* ordered Sn0.3Ge0.6Si0.1 (R3m, rhombohedral), (0001) in-plane biaxial strain of +1%: PBEsol atomic volume 26 A^3/atom
* Bi2MnTe4 (R-3m, rhombohedral), +3% [11-20] uniaxial strain: PBE+D3(BJ) (remark: not the ground state) atomic volume 31 A^3/atom; vs measured: unstrained Bi2MnTe4 (R-3m): volume = 31.69 Å³/atom (diffraction)
* Ti3Hf2CN4 (C2/m, monoclinic), (100) in-plane biaxial strain of +1%: LDA atomic volume 10 A^3/atom
* ordered Sc0.5Al0.5N (R-3m, rhombohedral): PBEsol atomic volume 10 A^3/atom
* PbCdSSe (P3m1), -1% uniaxial strain along [11-20]: r2SCAN atomic volume 25 A^3/atom
* wurtzite Si0.5Ge0.5 (P63mc, hexagonal): r2SCAN atomic volume 21 A^3/atom
* La4PdNiO8 (C2/m): PET-OMat-S (machine-learned potential) (remark: not the ground state) atomic volume 15 A^3/atom
* AlMg (P2/m, monoclinic), +1% [001] uniaxial strain: MEAM (force field) atomic volume 20 A^3/atom
* Al2YLuO6 (R32, rhombohedral), (10-10) in-plane biaxial strain of +0.5%: PBEsol (remark: doubtful: the cells may differ in a second way, such as a distortion that only some of them made, so their differences needn't come from the stated change) atomic volume 10 A^3/atom
* 4H-carborundum, -2% [11-20] uniaxial strain: LAK atomic volume 10 A^3/atom; vs measured: unstrained SiC (R3m): volume = 10.33 Å³/atom (diffraction)
* Ti2RuAl3 (I-4m2), +2.4% biaxial strain in the (001) plane: PBEsol atomic volume 16 A^3/atom
* ordered PbS0.75Se0.25 (Cmmm, orthorhombic), (001) in-plane biaxial strain of +1.5%: LDA atomic volume 26 A^3/atom
* GaAlAs2 (P3m1): MACE-MPA-0 (machine-learned potential) atomic volume 24 A^3/atom
* Ga3AlAs4 (R3m): PBEsol atomic volume 23 A^3/atom
* Sc2Ge2S5 (P-3m1, trigonal): LDA atomic volume 19 A^3/atom
* MoTaSSe3 (P3m1, trigonal): PBE+D3(BJ) atomic volume 20 A^3/atom